First-principles data

cubic PdRuHf2 (Fm-3m) | PET-OMat-S (machine-learned potential) | bulk modulus 171 GPa
rhombohedral Pb3SnSe3Te (R3m) | r²SCAN (remark: without LO-TO splitting) | highest zone-center phonon frequency 159 cm⁻¹
cupric molybdate-III, under biaxial strain of -4.5% in the (010) plane | HSE06 (remark: not the ground state) | volume 10.9 Å³ per atom [measured: unstrained CuMoO4 (P-1): volume 11.13 Å³/atom (diffraction)]
monoclinic GeHfO3 (P21/m) | MS2 (remark: doubtful) | hole mass (harmonic mean over directions) 1.472 m_e
hexagonal PdTiSi (P-6m2) | PBEsol+DMFT | largest lasting moment of a d shell in the paramagnet 0.199 μB | largest instantaneous moment of a d shell 1.649 μB | mass enhancement of the quasiparticles 1.210
tetragonal NbTiSi (I4mm) | GGA-PBEsol | Drude plasma energy (along c) 4.345 eV | resistivity times mean free path, ρλ (mean over directions) 11.52 10⁻¹⁶ Ω m² | resistivity times mean free path, ρλ (in the basal plane) 13.89 10⁻¹⁶ Ω m² | resistivity times mean free path, ρλ (along c) 8.580 10⁻¹⁶ Ω m² | Poisson's ratio (Hill average) 0.291 | longitudinal speed of sound in a polycrystal 6.803 km/s
hexagonal C40 titanium disilicide | rVV10 | volume 14.3 Å³ per atom [measured: TiSi2 (Fddd): volume 14.14 Å³/atom (diffraction)]
tetragonal ZnPt2TiLa (I-4m2) | r²SCAN | lowest optical phonon at the zone centre (negative if imaginary) 78.00 cm⁻¹
tetragonal IrHf (P4/mmm) | vdW-DF3-opt1 | formation energy -0.92 eV per atom [measured: IrHf (phase not stated): formation enthalpy -196.1 kJ/mol (crystal structure not reported)]
rhombohedral Zn3Cu2 (R-3m) | r2SCAN+D3(BJ) | volume 12.4 Å³ per atom
monoclinic ZrSSe (P21/m), +1.5% biaxial (100) strain at constant perpendicular cell length | GW (G₀W₀@PBE) (remark: doubtful: the result may have an error that comes from the set-up or the analysis) | theoretical smallest direct gap 1.627 eV
rhombohedral BiSc2NaO6 (R3) | MACE-MPA-0 (machine-learned potential) (remark: without LO-TO splitting) | highest zone-center phonon frequency 623 cm⁻¹